DFT results

Crystal	Symmetry	measured	Functional	Result
SrCaCuS3	Cmcm	-	DFT (r2SCAN)	C11 104 GPa; C12 31.4 GPa; C13 20.6 GPa; C22 58.8 GPa; C23 24.6 GPa; C33 65.3 GPa
GeHfSe4	Cmc21	-	r2SCAN + SOC	valence-band spin-splitting energy 0.00 meV; spin-splitting parameter α of the valence band 0.07 eV Å; conduction-electron spin splitting 6 meV; k-linear conduction-band spin-splitting coefficient 0.17 eV Å
A-site-ordered perovskite CaCu3Mn4O12	-	-	r2SCAN+U	bulk elastic modulus 220 GPa
C10H9ClN4S	P-1	-	r2SCAN+rVV10	formation energy relative to the convex hull 306 meV/atom; crystal binding energy relative to isolated atoms 4.84 eV atom⁻¹; crystal density 1.54 g/cc
Sc2(SeO3)2(SeO4)	P21/c	-	DFT (r2SCAN)	average Bader charge of Sc 2.20 e; average Bader charge of Se 2.44 e; average Bader charge of O -1.17 e
Ag3InTiSe4	P-43m	-	r2SCAN+rVV10	band gap pressure coefficient 16.6 meV/GPa; computed V(dE_g/dV) -0.61 eV; computed dE_g^dir/d ln V 4.42 eV; bulk modulus under hydrostatic loading 36.8 GPa
Au2Ba5Rh	C2/c	-	DFT (r2SCAN)	computed Eg^SOC 0.00 eV
CeIr3	P63/mmc	CeIr3 (R-3m): volume 17.65 Å³/atom (diffraction)	DFT (r2SCAN)	volume 17.8 Å³ per atom
Au5Si3Sr2	Ibam	-	DFT (r2SCAN)	spectral width of the hyperbolic regime 0.00 eV; average interband ε₂ between 800 and 2500 nm 46
CaCuGaMg	C2/m	-	DFT (r2SCAN)	volume-normalised absorption cross-section of a small spherical particle in water over 400–700 nm 20 μm²/μm³; volume-normalised absorption cross-section of a small spherical particle in water over 700–1350 nm 4.7 μm²/μm³
Li8O6Po	R-3	-	hybrid DFT (HSE06)	computed Eg^dir 4.46 eV; computed Eg^SOC 3.56 eV; computed min. direct gap (incl. SOC) 3.71 eV
HfMoAg	P4/nmm	-	DFT (r2SCAN)	C11 267 GPa; C12 118 GPa; C13 123 GPa; C33 211 GPa; C44 75.0 GPa; C66 77.4 GPa
MgMn2O8	P-3m1	-	r2SCAN+rVV10	ab-plane hole mass 3.2 m0; hole effective mass along the c axis 3.8 m0
Ca3N6TaY2	C2/m	-	hybrid DFT (HSE06)	highest N on-site moment magnitude within atom-centered spheres 0.17 Bohr magnetons
Mn5RuV4	P4/mmm	-	DFT (r2SCAN)	average volume of vanadium atoms by Bader partitioning 11.7 Å³; average volume of manganese atoms by Bader partitioning 13.9 Å³; average volume of ruthenium atoms by Bader partitioning 17.4 Å³
MgPdRhZr	F-43m	-	DFT (r2SCAN)	electronic DOS at the Fermi energy 0.55 per eV per atom